Computed values

ZrSnO4 (Pmma, orthorhombic) by DFT (PBEsol) → cell volume per atom 20.6 Å³ per atom
HgAlInTe4 (C2, monoclinic) by DFT (PBEsol) → cell volume per atom 32.7 Å³ per atom
Mn2Fe3 (Fmmm, orthorhombic) by MACE-MPA-0 (machine-learned potential) → cell volume per atom 11.2 Å³ per atom
CuPt-ordered GaP0.5As0.5 (R3m, rhombohedral) by PBE+D3(BJ) → cell volume per atom 21.9 Å³ per atom
LaPd2Sb2 (P4/nmm, tetragonal) by PET-MAD-S 1.6 (machine-learned potential) → cell volume per atom 22.9 Å³ per atom
Sc2TiSiO7 (Cm) by SevenNet-l3i5 (machine-learned potential) → cell volume per atom 12.6 Å³ per atom
Co2HfSi2 (I4/mmm, tetragonal) by DFT (r2SCAN) → cell volume per atom 13.1 Å³ per atom
TiMo3Fe8 (P3m1, trigonal) by PET-OMat-S (machine-learned potential) → cell volume per atom 12.3 Å³ per atom
ordered MgGe0.5Si0.5N2 (Pc, monoclinic) by PET-MAD-S 1.6+D3(BJ) (machine-learned potential) → cell volume per atom 11.1 Å³ per atom
MgCdS2 (P3m1) by PET-OMAD-S (machine-learned potential) → cell volume per atom 23.6 Å³ per atom
Na3S2O (P3) by DFT (PBE) → cell volume per atom 19.9 Å³ per atom
MgCd2SeTe2 (Cm, monoclinic) by DFT (PBEsol) → cell volume per atom 31.7 Å³ per atom
Sn3SiGeC3 (P3m1, trigonal) by rev-vdW-DF2 → cell volume per atom 17.2 Å³ per atom
LiCu3 (I4/mmm) by DFT (PBE) → cell volume per atom 12.1 Å³ per atom
Sr2CuO2Br2 (I4/mmm) by DFT (PBE) → cell volume per atom 21.9 Å³ per atom [experiment: volume 19.50 Å³/atom (diffraction)]
Ta3Ge2Si4 (C222, orthorhombic) by PET-OMat-S (machine-learned potential) → cell volume per atom 15.3 Å³ per atom